Calculated properties

Calculations on Ge$_2$HfTiO$_6$ (space group Fm-3m) (using the Sn$_2$HfTiO$_6$ cell parameters) with PBE yield a calculated smallest direct gap of 1.663 eV.
With PET-MAD-S 1.6 (machine-learned potential), we obtain for rocksalt TiN (under biaxial strain of +3% in the (001) plane, other dimensions fixed) a lowest optical phonon at the zone centre (negative if imaginary) of 453.2 cm⁻¹.
Calculations on ZrAl$_2$MgO$_6$ (space group P4/mmm) with PBEsol yield a density of 4.657 g/cm³, a mean distance to the nearest neighbour of 1.949 Å, a lattice constant a of 3.597 Å, a lattice constant c of 7.317 Å and a mean distance from the Mg site to its 12 nearest neighbours of 2.652 Å.
With rSCAN, we obtain for Ti$_3$Nb$_2$N$_5$ (space group I4/mmm) (ε = +3% along [100], all other strain components zero) a density of states within about 0.2 eV of the Fermi level of 0.466 states/eV per atom.
Calculations on WSSe (space group P-3m1) with LDA yield a shear modulus (Hill average) of 52.09 GPa, a Young's modulus (Hill average) of 124.6 GPa, an elastic constant C11 of 236.5 GPa, an elastic constant C12 of 50.24 GPa and an elastic constant C13 of 16.26 GPa.
With PBE, we obtain for WGeSi$_2$O$_8$ (space group C2/m) (under uniaxial strain of +0.5% in the [010] direction) a volume of 9.6 Å³ per atom.
With LDA, we obtain for a nanosheet of PtSnS$_2$Te$_2$ (remark: doubtful) a work function of 4.48 eV.
With HSE06@PBE, we obtain for WHfO$_5$ (space group Pmn2$_1$) (under uniaxial strain of -1.5% in the [100] direction) a calculated smallest direct gap of 2.569 eV.
With r2SCAN+rVV10, we obtain for Cu$_3$AgO$_2$ (space group R-3m) a calculated band gap of 0.93 eV.
Calculations on anatase TiO$_2$ (space group I4$_1$/amd) with PBE yield a calculated band gap of 2.13 eV. In experiments on it, the band gap is 3.2 eV (anatase).
With r2SCAN, we obtain for wurtzite GaAs (space group P6$_3$mc) (under uniaxial strain of +0.75% in the [0001] direction) (remark: without LO-TO splitting) a highest zone-center phonon of 270 cm⁻¹. As measured, GaAs (P63mc) has a highest zone-centre phonon of 267 cm⁻¹ (nanostructure, Raman scattering at room temperature).
With r2SCAN, we obtain for SiC (space group I-4m2) (biaxial ε$_∥$ = -1%, (001) plane) a density of states within about 0.2 eV of the Fermi level of 0.199 states/eV per atom and a mean in-plane stress, positive in tension of -2.221 GPa.
With SCAN, we obtain for beta-Li$_3$AsO$_4$ (under uniaxial strain of +1.2% in the [001] direction) a hole mass (harmonic mean over directions) of 2.943 m_e.
With MACE-MPA-0+D3(BJ) (machine-learned potential), we obtain for NbLu$_3$O$_7$ (space group Cmcm) (remark: without LO-TO splitting) a highest zone-center phonon of 924 cm⁻¹.
With PET-OMAD-S+D3(BJ) (machine-learned potential), we obtain for B3AlP4 (space group P-4m2) a shear modulus (Hill average) of 86.35 GPa, a Young's modulus (Hill average) of 214.4 GPa, an elastic constant C11 of 257.6 GPa, an elastic constant C12 of 43.24 GPa, an elastic constant C13 of 91.90 GPa and an elastic constant C33 of 285.4 GPa.
With PET-MAD-S 1.6 (machine-learned potential), we obtain for InYN$_2$ (space group R-3m) (remark: without LO-TO splitting) a highest zone-center phonon of 570 cm⁻¹.
Calculations on NbW$_3$S$_4$Te$_4$ (space group P3m1) (biaxial ε$_∥$ = +2.4%, (0001) plane) with PBE+D3(BJ) (remark: doubtful) yield a density of states within about 0.4 eV of the Fermi level of 0.241 states/eV per atom.
Calculations on PdNi$_3$Mn$_4$ (space group Im-3m) with LDA yield a density of states within about 0.4 eV of the Fermi level of 0.886 states/eV per atom and a largest spin moment on one atom of 3.054 μB.
With HSE06@PBE, we obtain for a nanosheet of SnS (biaxially strained in plane by +1.5%) a calculated band gap of 1.88 eV.
Calculations on CsCl-type TiCo with RPBE yield a volume of 13.7 Å³ per atom.
With PBE, we obtain for Y3Fe3Bi4 (space group Fdd2) a formation energy of -0.20 eV per atom.
With PBE, we obtain for NiAs-type PtSb a density of states within about 0.2 eV of the Fermi level of 0.486 states/eV per atom and a mean Fermi velocity of 7.438 10⁵ m/s.
With PBEsol, we obtain for chalcopyrite InAgSe$_2$ (space group I-42d) a volume of 27.3 Å³ per atom. Experimentally, it has a volume of 27.27 Å³/atom (diffraction).
Calculations on Ni$_3$PtCo$_3$Fe (space group Pmm2) (ε = +2.4% along [010], all other strain components zero) with PBEsol yield a density of states within about 0.2 eV of the Fermi level of 1.058 states/eV per atom, a spin polarisation near the Fermi level of -68.23 %, a largest spin moment on one atom of 2.560 μB, an energy relative to the unstrained cell of 7.759 meV/atom and a uniaxial stress, positive in tension of 9.168 GPa.
Calculations on CuMn2BiSe4 (space group Cm) (+2% uniaxial strain along [010]) with PBEsol yield a magnetic moment of 0.00 μB per atom.
Calculations on AuTe2I (space group Pmma) (-3% biaxial strain in the (001) plane, other dimensions held) with SevenNet-l3i5 (machine-learned potential) yield an energy relative to the unstrained cell of 11.27 meV/atom and a mean in-plane stress, positive in tension of -1.986 GPa.
With MACE-MPA-0 (machine-learned potential), we obtain for AgTe (space group P6$_3$mc) a volume of 32.4 Å³ per atom. Measurements on AgTe (Pnma) find a volume of 25.74 Å³/atom (diffraction).
With PBEsol, we obtain for CdPO$_3$ (space group R3) (under uniaxial strain of -1.2% in the [0001] direction) (remark: doubtful) a hole mass (harmonic mean over directions) of 5.226 m_e.
With PBE, we obtain for MoHfO$_5$ (space group Pm) (under uniaxial strain of -3% in the [100] direction) (remark: doubtful) an electron effective mass of 1.16 electron masses.
With r2SCAN, we obtain for SnSi$_3$ (space group P2$_1$/m) a lowest optical phonon at the zone centre (negative if imaginary) of 27.36 cm⁻¹.
With MACE-MPA-0 (machine-learned potential), we obtain for NbNaNCl (space group P-6m2) a lowest optical phonon at the zone centre (negative if imaginary) of -109.1 cm⁻¹.
With LDA, we obtain for hcp Cu (space group P6$_3$/mmc) (under uniaxial strain of +3% in the [11-20] direction) a density of states within about 0.2 eV of the Fermi level of 0.315 states/eV per atom, a mean Fermi velocity of 9.815 10⁵ m/s, an energy relative to the unstrained cell of 4.445 meV/atom and a uniaxial stress, positive in tension of 4.068 GPa.